Simulation summary

G₀W₀@r2SCAN gives Cs1 Mo6 Se7 [R-3, No. 148] a G0W0/r2SCAN relative band narrowing at E_F of -3 %, an occupied band width W_occ (G0W0 starting from r²SCAN) of 5.53 eV and a G0W0 quasiparticle weight at the Fermi level (r2SCAN starting point) of 0.652.
HSE predicts that Ba2 F6 O1 Ti1 [Cc, No. 9] has a mean atomic volume of 15.6 Å^3/atom. When it is measured, the volume is 15.49 Å³/atom (diffraction).
linear response in r2SCAN gives SmAuAs2 [Pnma] a λ of 0.28.
HSE predicts that CaMn2Bi2 [P-3m1] has a theoretical band gap E_g of 0.93 eV.